Q: What does DFT-LDA give for Ta₃NbAs₄ (space group C2)?
A: The cell volume per atom is 16.8 Å³ per atom.

Q: What does BEEF-vdW give for BaSi2 (space group P6/mmm) (-1% uniaxial strain along [11-20])?
A: The cell volume per atom is 25.3 Å³ per atom.
Measurements on unstrained BaSi2 (P6/mmm) find a volume of 26.87 Å³/atom (diffraction).